matlockite-type EuOCl by PBE => formation energy -2.6 eV/atom; vs experiment: formation enthalpy -903.4 kJ/mol (solution calorimetry in 1.000 N HCl)
LuZrHgGa2 in Cmmm by r2SCAN => formation energy -0.5 eV/atom
PbSmCs in P4/nmm by r2SCAN => formation energy -0.5 eV/atom
Co6TaLuB4 in P6/mmm, no spin by r2SCAN => formation energy -0.4 eV/atom
(H3O)H2SO4(HSO4)·H2O in P1 by r2SCAN => formation energy -1.2 eV/atom
WLiCsO4 in I-4 by r2SCAN => formation energy -2.4 eV/atom
Ru2BaO5F2 in C2 by r2SCAN+rVV10 => formation energy -1.6 eV/atom
MnFrF3 in P6_3/mmc by r2SCAN+U => formation energy -3.0 eV/atom
InCdEuLi in F-43m by r2SCAN => formation energy -0.4 eV/atom
HfCs2F6 in R-3 by LDA => formation energy -3.6 eV/atom
Rh2GdH3 in R-3m by r2SCAN => formation energy -0.4 eV/atom
MnCs3S4 in C2/c by r2SCAN+rVV10 => formation energy -1.1 eV/atom
MnO(SeO3) in C2/m by r2SCAN+rVV10 => formation energy -1.3 eV/atom
Pd2BeAl in P4/mmm by r2SCAN => formation energy -0.7 eV/atom
rocksalt VC by PBE => formation energy -0.4 eV/atom; vs experiment: formation enthalpy -100.9 kJ/mol (298 K)
CsCuCdS2 in I-4m2 by r2SCAN => formation energy -0.8 eV/atom
SnBr2 in Pbcn by r2SCAN+rVV10 => formation energy -0.8 eV/atom; vs experiment: SnBr2 (Pnma): formation enthalpy -63.6 kcal/mol, or -0.919 eV/atom (single crystal, 298 K)
CaNi2Ge in P63/mmc by r2SCAN => formation energy -0.4 eV/atom
SrFeSi in P4/nmm by r2SCAN => formation energy -0.3 eV/atom
SrTlF3 in R3c by r2SCAN+rVV10 => formation energy -3.2 eV/atom
CuH2F4 in P2_1/c by r2SCAN+rVV10 => formation energy -1.7 eV/atom
CrMoTiB6 in R3m, no spin by r2SCAN => formation energy -0.6 eV/atom
IrHfSb in P-62m by rev-vdW-DF2 => formation energy -0.5 eV/atom
CuNaSe in P6_3mc by r2SCAN => formation energy -0.7 eV/atom